{"compound": "ZnHgTe2", "space_group": "P-4m2", "system": "+0.5% biaxial strain in the (001) plane", "method": "rSCAN", "theoretical minimum vertical band gap [eV]": 0.532}
{"compound": "CaVSi", "space_group": "P4/nmm", "method": "r2SCAN", "mean density of states in a window of roughly ±0.2 eV centred on E_F [states/eV per atom]": 0.659}
{"compound": "BBiSc3", "space_group": "#221", "method": "PBEsol", "remark": "without LO-TO splitting", "highest-frequency Γ mode without LO–TO splitting [cm-1]": 517}
{"compound": "MgZn3SSe3", "space_group": "Pm", "system": "+2% biaxial strain in the (001) plane, other dimensions held", "method": "r2SCAN", "mean NN distance [Å]": 2.457, "shortest bond length from S to its first coordination sphere [Å]": 2.386, "distance from sulfur to the furthest atom in its first coordination sphere [Å]": 2.504}
{"compound": "4H-Ge", "system": "under biaxial strain of +2.4% in the (0001) plane, other dimensions fixed", "method": "Tersoff (force field)", "remark": "without LO-TO splitting", "highest-frequency Γ mode without LO–TO splitting [cm-1]": 316, "lab value": "unstrained Ge (diamond, Fd-3m): highest zone-centre phonon 300.6 cm⁻¹ (Raman)"}
{"compound": "AlLaLu2O6", "space_group": "#156", "method": "PBE", "average volume per atom [Å3/atom]": 12.9}
{"compound": "GeS", "system": "sheet, uniaxial strain ε_yy = +1.6%, y in-plane and ⊥ shortest lattice vector", "method": "GLLB-SC", "directionally averaged hole effective mass (harmonic mean) [m_0]": 0.223}
{"compound": "Ag2I6LiSb", "space_group": "#83", "method": "SevenNet-l3i5+D3(BJ) (machine-learned potential)", "formation energy per atom [eV/atom]": -0.44}
{"compound": "Cr2N2NbW", "space_group": "#99", "method": "PBE", "theoretical energy band gap [eV]": 0.00}
{"compound": "SnGe5Te3Se3", "system": "sheet", "method": "PBE", "directionally averaged hole effective mass (harmonic mean) [m_0]": 0.146}
{"compound": "In2AlP2As", "space_group": "P3m1", "method": "PBEsol", "formation energy per atom [eV/atom]": -0.27}
{"compound": "Br3CsCu2", "space_group": "#63", "system": "(001) biaxial strain, ε = -3.6%", "method": "PBE+D3", "remark": "doubtful: it relaxed to a cell whose proportions differ from the given one's by over 8%", "average volume per atom [Å3/atom]": 29.3, "lab value": "unstrained Br3CsCu2 (Cmcm): volume 29.52 Å³/atom (diffraction)"}
{"compound": "CFe3Zn", "space_group": "#221", "system": "(001) biaxial strain, ε = -0.8%", "method": "PBEsol", "net magnetization [μB/atom]": 0.81}
{"compound": "PbSeSnTe", "space_group": "#123", "system": "+3% uniaxial deformation along [001]", "method": "PBE", "strain energy per atom [meV per atom]": 8.768, "axial stress under uniaxial loading (tensile positive) [GPa]": 2.778}
{"compound": "Ir6GeSi2", "space_group": "P-6", "method": "PBE", "mean density of states in a window of roughly ±0.2 eV centred on E_F [states/eV per atom]": 1.010}
{"compound": "AlHf4N3", "space_group": "#194", "method": "PET-OMAD-S (machine-learned potential)", "average volume per atom [Å3/atom]": 13.4}
{"compound": "Cl2K2Na2O", "space_group": "#139", "method": "r2SCAN", "theoretical energy band gap [eV]": 1.56}
{"compound": "ScInN2", "space_group": "R-3m", "system": "+0.75% biaxial strain in the (0001) plane", "method": "PBEsol", "strain energy per atom [meV per atom]": 1.688, "mean in-plane normal stress in the tension-positive convention [GPa]": 3.213}
{"compound": "AlNO4", "space_group": "#152", "system": "sheared by +3% between the [0001] and [1-100] axes", "method": "GLLB-SC", "theoretical minimum vertical band gap [eV]": 9.307}
{"compound": "AlBi2FeO6", "space_group": "#146", "system": "+3% [0001] uniaxial strain, lateral dimensions fixed", "method": "HSEsol", "remark": "not the ground state", "net magnetization [μB/atom]": 0.50}
{"compound": "ordered W0.25Mo0.75SSe", "space_group": "#156", "system": "(0001) biaxial strain, ε = +1%", "method": "GFN1-xTB (tight binding)", "remark": "doubtful: it relaxed to a cell whose proportions differ from the given one's by over 8%", "directionally averaged hole effective mass (harmonic mean) [m_0]": 1.222, "strain energy per atom [meV per atom]": 2.047, "mean in-plane normal stress in the tension-positive convention [GPa]": 1.748}
{"compound": "Ba2PSbO6", "space_group": "Fm-3m", "method": "MACE-MPA-0 (machine-learned potential)", "softest optical mode frequency at q = 0 (negative if unstable) [cm-1]": -191.4}
{"compound": "CoHgPb4", "space_group": "#97", "method": "PBE", "average volume per atom [Å3/atom]": 26.1}
{"compound": "CaSrZr2O6", "space_group": "P4/mmm", "system": "at 5 GPa", "method": "optB88-vdW", "theoretical minimum vertical band gap [eV]": 3.642}